Calculated properties

## zinc-blende AlP, (110) in-plane biaxial strain of +1.6%
GGA-PBEsol results
average volume per atom: 21 A^3/atom

## MgGeO<sub>3</sub> ilmenite, at 8 GPa
LDA results
average volume per atom: 9 A^3/atom
measured: MgGeO3 (R-3) at ambient pressure: volume 9.67 Å³/atom (diffraction)

## NaPF6 (Fm-3m), +4.5% biaxial strain in the (001) plane, other dimensions held
r²SCAN results
average nearest-neighbor distance: 1.697 Å
minimum distance from F to its nearest neighbors: 1.619 Å
longest F–neighbour distance in the first coordination sphere: 1.621 Å

## Mg<sub>2</sub>Si (Fm-3m)
GGA-PBEsol results
bulk elastic modulus: 57 GPa
measured: bulk modulus 55 GPa

## bcc Ta
GGA-PBEsol results
bulk resistivity at room temperature: 12 micro-ohm cm
measured: resistivity 13.1 μΩ cm (293 K)

## TaTiC (P3m1)
GGA-PBE results
density of electronic states g(E) within roughly 0.2 eV on either side of the Fermi level: 0.986 states/eV per atom
mean Fermi speed: 2.642 10⁵ m/s

## ScAl<sub>2</sub>N<sub>3</sub> (P3m1), +3% [0001] uniaxial strain
PBE+D2 results
effective mass of electrons: 1.39 m0

## alpha-B, (10-10) in-plane biaxial strain of -1.6%
GGA-PBEsol results
average volume per atom: 7 A^3/atom
measured: unstrained B (R-3m): volume 7.32 Å³/atom (diffraction)

## Cs2NiF6 (Fm-3m)
LDA results
average volume per atom: 17 A^3/atom

## rock-salt YS (Fm-3m), (001) in-plane biaxial strain of -0.8%
r²SCAN results
density of electronic states g(E) within roughly 0.2 eV on either side of the Fermi level: 0.430 states/eV per atom
mean Fermi speed: 9.121 10⁵ m/s
intraband plasma frequency ω<sub>p</sub> (isotropic average): 6.967 eV
in-plane Drude plasma frequency: 7.000 eV
intraband plasma energy for polarisation parallel to the c axis: 6.902 eV
mean ρ<sub>0</sub> × λ over crystal directions: 9.947 10⁻¹⁶ Ω m²

## ordered Ga<sub>0.5</sub>Al<sub>0.5</sub>N (R-3m)
GGA-PBEsol results
average volume per atom: 9 A^3/atom

## zinc-blende BeS (F-43m), +2.4% uniaxial strain along [111], other dimensions held
HSE results
theoretical electronic band gap: 4.1 eV
measured: unstrained BeS (F-43m): band gap 5.5 eV

## NaCl-type SrTe
rev-vdW-DF2 results
bulk elastic modulus: 34 GPa
measured: bulk modulus 39.5 GPa (powder)

## In<sub>3</sub>PAsSb (Imm2)
PET-OMAD-S (machine-learned potential) results
Debye temperature from elastic wave velocities: 221.0 K

## SrCuP (P6<sub>3</sub>/mmc), lattice fixed to that of CaCuP
PBE+D3(BJ) results
theoretical electronic band gap: 0.0 eV

## InB<sub>3</sub>N<sub>4</sub> (P-43m), +1.5% (001) biaxial strain, out-of-plane dimension fixed
PBEsol+D3 results
effective mass of electrons: 0.89 m0